When MoNi4 (R-3m) is calculated with r2SCAN, the volume per atom is 12 Å3/atom. Experimentally, MoNi4 (I4/m) has a volume of 11.66 Å³/atom (diffraction). When Ni5GaP (P4/mmm) is calculated with PET-OMAD-S (machine-learned potential), the volume per atom is 11 Å3/atom.